Calculated properties

r2SCAN+U gives Sr2VO4 [I4/mmm] a volume per atom of 13.2 A^3/atom. DFT-r2SCAN predicts that the (001) surface of Y6Hf12Ga4N9 [C2/m] has a surface energy of 1.96 J/m2. r2SCAN+rVV10 gives massicot (lead monoxide) a computed energy gap of 2.43 eV. Experiment gives PbO (Pbcm) a band gap of 2.7 eV (at an unstated temperature). r2SCAN+rVV10 predicts that tungsten dinitride [Fd-3m] has a formation energy per atom of -0.25 eV per atom. DFT-r2SCAN gives KBa4O4 [I4/m] an incompressibility of 46 GPa. DFT-PBEsol predicts that SrHf20S12 [P2/m] has a crystal density of 10.30 g/cc, an energy above the lowest-energy combination of other phases of 64 meV atom⁻¹ and a total DOS at the Fermi energy of 0.26 per eV per atom. DFT-r2SCAN predicts that Y3BiO6 [R-3] has a formation energy per atom of -3.17 eV per atom. DFT-HSE06 predicts that RaSrTa2O7 [Immm] has a magnetic moment of 0.00 μB/atom. DFT-r2SCAN gives La2Pa2TiN5 [Immm] a G of 83 GPa and an E-modulus of 207 GPa. r2SCAN+rVV10 gives K2Ba5Mg4Mn8As12 [I4/mmm] a crystal density of 4.92 g/cc, an energy above the lowest-energy combination of other phases of 23 meV atom⁻¹ and an atomization energy per atom of 3.70 eV per atom. a learned potential, on slabs that it relaxed and DFT didn't predicts that Be8Se9 [Cm] has a Wulff-averaged surface energy from slabs optimized by a machine learning interatomic potential without DFT relaxation of 0.49 J/m2, a surface area share of the dominant form in the equilibrium morphology (slabs relaxed by ML potential, not DFT) of 57 %, an equilibrium morphology flatness from MLFF-optimised slabs without DFT re-optimisation of 2.35, an elongation of the Wulff polyhedron based on surface slabs relaxed by a machine-learned force field instead of DFT of 1.47 and an ECS sphericity from MLFF-relaxed slabs without DFT relaxation of 0.75. DFT-r2SCAN gives Pd3Hg [P63/mmc] a volume per atom of 16.2 A^3/atom.